Calculated properties

## bismuth telluride [No. 166], (0001) plane strained biaxially by -0.75%
GFN1-xTB (tight binding) results
cell volume per atom: 30.1 Å3/atom
experimental value: unstrained Bi2Te3 (R-3m): volume = 33.95 Å³/atom (diffraction)

## Al1 As1 Ga1 Sb1 [No. 160], uniaxial strain ∥ [0001]: -2%
DFT (PBEsol) results
average Poisson strain: 0.426 %

## rock-salt CaO [Fm-3m], at 8 GPa
r2SCAN meta-GGA results
cell volume per atom: 13.1 Å3/atom
experimental value: CaO (Fm-3m) at ambient pressure: volume = 13.91 Å³/atom (diffraction)

## Au1 Zn3 [No. 221], in the unit cell of AuCu3
DFT (PBEsol) results
density of states N(E) averaged over approximately E_F ± 0.2 eV: 0.201 states/eV per atom
polycrystalline shear modulus in the Voigt-Reuss-Hill approximation: 60.31 GPa
Young's modulus (Voigt–Reuss–Hill average): 166.2 GPa
elastic constant C11: 278.3 GPa
elastic constant C12: 201.5 GPa
elastic constant C44: 81.63 GPa

## TaNbN2 [Imm2]
TPSS results
remark: doubtful: it includes the strain energy of another functional's geometry
enthalpy of formation: -1.16 eV per atom

## BST50 [No. 225]
revPBE results
calculated minimum direct band gap: 1.898 eV
experimental value: BaSrTi2O6 (alloy, Pm-3m): smallest direct gap = 3.96 eV (film, optical transmittance)

## K1 S1 Sb1 Te1 [No. 25]
rVV10 results
remark: doubtful
density of states N(E) averaged over approximately E_F ± 0.4 eV: 0.370 states/eV per atom

## La1 Na1 O7 Ta2 [No. 123]
DFT (PBEsol) results
calculated minimum direct band gap: 2.263 eV

## orthorhombic nickel monosilicide [No. 62], +2.4% uniaxial deformation along [001], cell otherwise fixed
DFT-LDA results
density of states N(E) averaged over approximately E_F ± 0.2 eV: 0.275 states/eV per atom
strain energy: 4.984 meV atom⁻¹
stress along the uniaxial loading direction (positive for tension): 5.720 GPa

## O1 Pb6 [No. 163], (0001) plane strained biaxially by -3%
TPSS results
density of states N(E) averaged over approximately E_F ± 0.4 eV: 0.426 states/eV per atom
average in-plane stress (tensile positive): -2.149 GPa

## Mo2 S1 Se7 W2 [No. 8], (100) plane strained biaxially by -1.5%
PBE+D3(BJ) results
distance from W to its farthest first-shell neighbor: 2.531 Å
relative change in the (100) interplanar spacing: 0.598 %

## layered lithium nickel oxide [No. 166], (0001) plane strained biaxially by -1.5%
PW91 results
calculated band-gap energy: 0.00 eV
experimental value: unstrained LiNiO2 (R-3m): band gap = 0.4 eV (powder)

## hexagonal boron nitride
GW (G₀W₀@PBE) results
calculated band-gap energy: 5.08 eV
experimental value: band gap = 5.9 eV (h-BN, approximate)

## Hg2STe [P3m1], -0.5% biaxial strain in the (0001) plane
PET-OMat-S (machine-learned potential) results
cell volume per atom: 31.7 Å3/atom

## Ag1 Te3 [No. 229]
DFT (PBE) results
enthalpy of formation: -0.02 eV per atom

## Co3 Mo1 Ru3 Ta1 [No. 6]
DFT (PBE) results
density of states N(E) averaged over approximately E_F ± 0.2 eV: 0.922 states/eV per atom